RPBE run on HfNbV₂O₈ (#12) finished: largest spin moment on one atom = 1.453 μB
DFT (PBEsol) run on bcc copper, at 9 GPa finished: density = 9.770 g/cm³, mean distance to the nearest neighbour = 2.412 Å, shortest distance from Cu to another atom = 2.412 Å [measured: Cu (Fm-3m) at ambient pressure: density 8960 kg/m³ (at STP)]
GW (G0W0@PBEsol) run on Ga₂SeS (#187) finished: calculated band gap = 2.0 eV
PET-OMat-S (machine-learned potential) run on Ni3In2 (R-3m) finished: bulk modulus = 108 GPa
DFT (PBE) run on Sb₂O₃ (antimony(III) oxide) (#164) finished: density = 6.710 g/cm³, mean distance to the nearest neighbour = 2.284 Å, lattice constant a = 3.810 Å, lattice constant c = 5.740 Å, mean distance from the Sb site to its 7 nearest neighbours = 2.426 Å [measured: Sb2O3 (phase not stated): density 5.5 g/cm³]
DFT (PBE) run on cubic diamond (carbon), -3% uniaxial strain along [001] finished: volume = 6 Å³/atom [measured: unstrained C (Fd-3m): volume 5.67 Å³/atom (303 K, diffraction)]
DFT (PBEsol) run on trigonal Te (P3221), +0.8% uniaxial strain along [11-20] finished: calculated band gap = 0.0 eV [measured: unstrained Te (P3121): band gap 0.33 eV (0 K)]
MACE-MPA-0 (machine-learned potential) run on Ca₂NH (calcium nitride hydride) (#187), at 6 GPa finished: volume = 16 Å³/atom [measured: Ca2NH (Fd-3m) at ambient pressure: volume 16.28 Å³/atom (293 K, diffraction)]
EAM (force field) run on TiCu (P4/nmm), -3% biaxial strain in the (001) plane finished: energy relative to the unstrained cell = 6.049 meV/atom, mean in-plane stress, positive in tension = -2.002 GPa
PET-OMat-S (machine-learned potential) run on CaCd₂P₂ (#164), +2% biaxial strain in the (0001) plane finished: energy relative to the unstrained cell = 7.045 meV/atom, mean in-plane stress, positive in tension = 2.387 GPa
DFT (PBEsol) run on Ca₆SnBiN₂ (#225) finished: lowest optical phonon at the zone centre (negative if imaginary) = 81.10 cm⁻¹
DFT (PBE) run on AlBAs₂ (#160) finished: hole mass (harmonic mean over directions) = 0.199 m_e
DFT (PBE) run on SnSi₅C₄Ge₂ (#156), +1.5% biaxial strain in the (10-10) plane finished: density of states within about 0.4 eV of the Fermi level = 0.175 states/eV per atom, mean in-plane stress, positive in tension = 4.051 GPa
DFT-LDA run on SiGe₃ (#115), +3.6% biaxial strain in the (001) plane (remark: without LO-TO splitting) finished: highest zone-center phonon = 382 cm-1
vdW-DF-cx run on Ta₅C₂N₃ (#166), at 8 GPa finished: density of states within about 0.2 eV of the Fermi level = 0.370 states/eV per atom
DFT-LDA run on WReS₂Te₂ (#187) finished: density of states within about 0.2 eV of the Fermi level = 0.329 states/eV per atom